Calculated properties

* trigonal ScInTe$_2$ in P-3m1, (1,1) superlattice: WC volume per atom 29.5 Å³ per atom
* tetragonal Sc$_2$NiPd in P4/mmm, (3,3) superlattice: OFR2 calculated band gap 0.00 eV
* orthorhombic RbTlF$_2$ in Amm2, (3,3) superlattice: DFT-LDA (remark: doubtful: it includes the strain energy of another functional's geometry) heat of formation -2.45 eV per atom
* tetragonal Rb$_2$AgAuC$_4$ in P-4m2, (2,2) superlattice: PET-OMAD-S (machine-learned potential) volume per atom 26.3 Å³ per atom
* orthorhombic Hf$_2$ZrN in Cmmm: HISS volume per atom 17.6 Å³ per atom
* monoclinic Pt$_2$InGaSi$_2$ in P2$_1$/m, (2,2) superlattice: r²SCAN density of states N(E) averaged over approximately E$_F$ ± 0.4 eV 0.304 states/eV per atom
* post-perovskite magnesium metagermanate in Cmcm: DFT-LDA volume per atom 8.9 Å³ per atom [observed: MgGeO3 (C2/c): volume = 10.88 Å³/atom (293 K, diffraction)]
* La2ZrTiSiGe in P2221, 1 + 1 superlattice: GGA-PBEsol calculated band gap 0.00 eV